DFT (PBEsol) predicts that Ni3Cu3Sb2 (P-4m2) has a density of 9.608 g/cm³, an average nearest-neighbor distance of 2.644 Å, a unit cell dimension a of 3.739 Å, a unit cell dimension c of 7.546 Å and a mean bond length between the Ni site and its 12 nearest neighbours of 2.652 Å. When unstrained PbV2O6 (Pnma) is measured, the band gap is 2.6 eV. r²SCAN+rVV10 gives lead(II) metavanadate (C2/m) (+0.5% (001) biaxial strain) a calculated lowest direct band-gap energy E_dir of 2.296 eV. Experimentally, SrTiO3 (Pm-3m) has a volume of 11.91 Å³/atom (diffraction). DFT (PBEsol) predicts that SrTiO3 (P3m1) has a cell volume per atom of 12.3 Å3/atom. In experiments on FeSe2 (Pnnm), the bulk modulus is 121.6 GPa (marcasite-type orthorhombic, single crystal, 300 K, single-crystal X-ray microdiffraction in diamond anvil cell). DFT (PBEsol) predicts that marcasite-type iron diselenide has a bulk modulus B0 of 139 GPa. DFT (PBEsol) predicts that a 2D slab of ordered GeS₀.₅Se₁.₅ (keeping the Sn₂SSe₃ lattice) has an ionization potential of 6.29 eV. As measured, unstrained MnNb2O6 (Pbcn) has a volume of 11.73 Å³/atom (diffraction). DFT (PBEsol) predicts that manganese(II) niobate (P4₂/mnm) (+1.6% axial strain in the [110] direction) has a cell volume per atom of 11.6 Å3/atom. r2SCAN meta-GGA predicts that GeBiSb₃Se₇ (P3m1) (remark: doubtful: it includes the strain energy of another functional's geometry) has an E_form of -0.28 eV/atom. DFT (PBEsol) predicts that AlLuO3 (P21/m) has a cell volume per atom of 11.0 Å3/atom.